DFT results

Compound  Space group  System  Theory  Remark  Result  observed
Mg2PN3  Cmc21  Pd_Mg center, 1 out of 12  LDA  doubtful  computed width of the largest electronic gap close to EF 1.796 eV  undoped Mg2PN3 (Cmc21): band gap 5.0 eV (powder, diffuse reflectance)
indium sulfide  R-3c  Y_In center, Y doping level: 25%  optPBE-vdW  -  computed width of the largest electronic gap close to EF 1.036 eV; computed energy gap between occupied and unoccupied states 1.036 eV  undoped In2S3 (β, I41/amd): band gap 2.0 eV (direct)
lead zirconate  Imma  O_i[0] center, 30-atom simulation cell  HSE06  -  computed width of the largest electronic gap close to EF 1.435 eV; computed energy gap between occupied and unoccupied states 1.429 eV; total spin moment ms of the cell 2 μB; largest single-site spin moment (m_max) 1.220 μB  -
PbSnSe2  P4/nmm  -  HSE06  doubtful: the k-points may have missed a band edge, or a crossing of bands  computed width of the largest electronic gap close to EF 0.284 eV; computed energy gap between occupied and unoccupied states 0.284 eV  -
La2FeAlO6  R-3  Al_Fe[0] center, 40-atom simulation cell  PBEsol  not the ground state  computed width of the largest electronic gap close to EF 0.563 eV; computed energy gap between occupied and unoccupied states 0.563 eV  -
Ruddlesden-Popper Ba2ZrO4  I4/mmm  Ag substituting for Zr, 1 in 5  HSE06  -  computed width of the largest electronic gap close to EF 2.735 eV; computed energy gap between occupied and unoccupied states 1.773 eV; total spin moment ms of the cell 1 μB; largest single-site spin moment (m_max) 0.336 μB  -
Mg3Cd2ZnS6  P3m1  Al_Zn center, 1 out of 4  DD-RSH-CAM  -  computed width of the largest electronic gap close to EF 2.837 eV; computed energy gap between occupied and unoccupied states 0.000 eV  -
magnesium cyanamide  R-3m  As_C center, 1 out of 8  PBEsol  doubtful  computed width of the largest electronic gap close to EF 1.044 eV  -